TaNbCSe₂, nanosheet, parallel bilayer, Se-on-Se stacking by r²SCAN+D3(BJ) -> a-axis length 3.320 angstrom, ⟨dNN⟩ 2.386 angstrom, thickness between the outermost atoms 15.39 angstrom, spacing d between monolayer centers in the bilayer 9.523 angstrom
ScNbN₂ in P6₃/mmc, hexagonal by DFT (r2SCAN) -> a-axis length 3.072 angstrom, c lattice constant 10.61 angstrom, theoretical density 6.353 g/cc, ⟨dNN⟩ 2.211 angstrom, mean interatomic distance between nitrogen and its 6 nearest neighbouring atoms 2.215 angstrom; vs experimental value: a = 3.063, c = 10.57 Å (ScMN2-type (inverse MAX phase), powder X-ray diffraction)
ZrSn in Cmcm, orthorhombic by DFT-PBEsol -> a-axis length 3.986 angstrom, length of lattice vector b 10.70 angstrom, c lattice constant 4.201 angstrom, theoretical density 7.784 g/cc, ⟨dNN⟩ 2.861 angstrom, mean interatomic distance between tin and its 9 nearest neighbouring atoms 2.982 angstrom
antiperovskite Ba₃SnO in Pm-3m, cubic by DFT (r2SCAN) -> a-axis length 5.465 angstrom, theoretical density 5.563 g/cc, ⟨dNN⟩ 2.959 angstrom, mean interatomic distance between tin and its 12 nearest neighbouring atoms 3.864 angstrom; vs experimental value: a = 5.444 Å (single crystal, 295 K, single-crystal XRD)
ZrSeHI, nanosheet, double layer, interlayer rotation 180°, Se at the H top site by HSE06+D3 -> a-axis length 3.668 angstrom, thickness between the outermost atoms 11.11 angstrom, spacing d between monolayer centers in the bilayer 7.315 angstrom
MnPd₂Ge in Cmcm, orthorhombic by DFT-PBEsol -> a-axis length 3.151 angstrom, length of lattice vector b 10.38 angstrom, c lattice constant 7.228 angstrom, theoretical density 9.564 g/cc, ⟨dNN⟩ 2.538 angstrom, mean interatomic distance between germanium and its 11 nearest neighbouring atoms 2.702 angstrom
1T-NbSe₂ by r²SCAN+D3(BJ) -> a-axis length 3.481 angstrom, c lattice constant 6.238 angstrom, theoretical density 6.363 g/cc, ⟨dNN⟩ 2.598 angstrom, mean interatomic distance between selenium and its 3 nearest neighbouring atoms 2.598 angstrom; vs experimental value: a = 3.53, c = 6.29 Å (CdI2 type, listed with 1050 C); NbSe2 (hexagonal, high-temperature form): density = 6.46 g/cm³
TaAg in Cmme, orthorhombic by DFT (r2SCAN) -> a-axis length 3.554 angstrom, length of lattice vector b 4.379 angstrom, c lattice constant 9.058 angstrom, theoretical density 13.61 g/cc, ⟨dNN⟩ 2.820 angstrom, mean interatomic distance between tantalum and its 14 nearest neighbouring atoms 3.032 angstrom
Pb₂CdS₃ in Immm, orthorhombic by hybrid DFT (HSE06) -> a-axis length 4.055 angstrom, length of lattice vector b 5.895 angstrom, c lattice constant 12.29 angstrom, theoretical density 7.041 g/cc, ⟨dNN⟩ 2.800 angstrom, mean interatomic distance between sulfur and its 6 nearest neighbouring atoms 2.908 angstrom
HfNi4Hg in F-43m by DFT (r2SCAN) -> a-axis length 6.814 angstrom, theoretical density 12.89 g/cc, ⟨dNN⟩ 2.545 angstrom, mean interatomic distance between mercury and its 16 nearest neighbouring atoms 2.856 angstrom
tetragonal CrB in I41/amd by DFT-PBEsol -> a-axis length 2.893 angstrom, c lattice constant 15.54 angstrom, theoretical density 6.416 g/cc, ⟨dNN⟩ 1.953 angstrom, mean interatomic distance between chromium and its 7 nearest neighbouring atoms 2.166 angstrom; vs experimental value: a = 2.94, c = 15.72 Å (MoB type (low-temperature modification)), density = 6200 kg/m³ (tetragonal)
Mn2SSe2, sheet, two layers, turned 180°, Se over S by r²SCAN+rVV10 -> a-axis length 3.565 angstrom, ⟨dNN⟩ 2.505 angstrom, thickness between the outermost atoms 14.85 angstrom, spacing d between monolayer centers in the bilayer 8.953 angstrom